Within PET-OMat-S (machine-learned potential), monoclinic V2W2C3 (C2/m) is found to have a GH of 159.8 GPa, an E_VRH of 401.7 GPa, a Poisson's ratio (Hill) of 0.257, an isotropic aggregate VP of 6.595 km/s, a transverse sound velocity vt of the polycrystalline aggregate of 3.771 km/s and an elastic Debye temperature θD of 566.5 K.
monoclinic C5H5NO3S (P21/c) was studied in r²SCAN+D3(BJ), where its a-axis length equals 5.229 angstrom, its unit cell dimension c equals 7.746 angstrom, its crystallographic density Dx equals 1.853 g cm⁻³, its mean nearest-neighbour (NN) spacing equals 1.196 angstrom, its conventional unit cell angle β equals 112.2 ° and its shortest C–neighbor distance in the first coordination shell equals 1.078 angstrom. When it is measured, a = 5.428 Å (single crystal, 298 K, single-crystal X-ray diffraction, on the paper's own axes).